First-principles data

With r2SCAN meta-GGA, we obtain for AgInSnSeS3 in Ima2 a total magnetic moment per atom of 0.0 μB per atom. Calculations on TaBO4 in I41/amd with HSE06 hybrid DFT yield a formation enthalpy of -2.8 eV atom⁻¹. With r²SCAN+rVV10, we obtain for monoclinic HfSnS4 in P2/m a formation enthalpy of -1.1 eV atom⁻¹. Calculations on hexagonal RbNaY2O4 in P63mc with r2SCAN meta-GGA yield a mean atomic volume of 16 Å^3/atom. With r2SCAN meta-GGA, we obtain for the (11-1) surface of monoclinic Li3BiZn2O6 in C2/m an ionization energy of 6.5 eV. Calculations on the (110) surface of cubic NiFeZr8Ru7Te8 in F-43m with HSE06, as a correction to r²SCAN+rVV10 (remark: a learned potential puts a cut that couldn't be used 0.15 J/m² lower) yield a HSE06 ionization potential of the most stable surface of 3.84 eV and an electron affinity χ calculated with HSE06 of 2.80 eV. Calculations on SrLaAlGeO6 in P4/nmm with r2SCAN meta-GGA yield a shear modulus μ of 133 GPa and a Young's modulus (Y) of 328 GPa. With r²SCAN+rVV10, we obtain for orthorhombic Ru3BiSb5 in Pmn21 a shear modulus μ of 86 GPa and a Young's modulus (Y) of 210 GPa. With r2SCAN meta-GGA, we obtain for trigonal CuTaS2 in P-3m1 a bulk modulus B0 of 52 GPa. With HSE06+D3, we obtain for B4 magnesium selenide a calculated minimum direct band gap of 3.81 eV, a calculated Eg (with SOC) of 3.70 eV, a ρ_calc of 3.40 g/cm³ and a formation energy with respect to competing phases of 87 meV/atom. When MgSe (halite type, Fm-3m) is measured, the density is 4.27 g/cm³. When MgSe (zinc blende, F-43m) is measured, the band gap is 4.05 eV (300 K). When MgSe (zincblende, F-43m) is measured, the band gap is 4.0 eV. With HSE06 hybrid DFT, we obtain for tetragonal KLa2AlSe5 in I4/mcm a calculated minimum direct band gap of 1.47 eV and a calculated Eg (with SOC) of 1.47 eV. With r2SCAN meta-GGA, we obtain for rhombohedral Ba4PtO6 in R-3c a mean atomic volume of 18 Å^3/atom. Experiment gives it a volume of 17.26 Å³/atom (diffraction).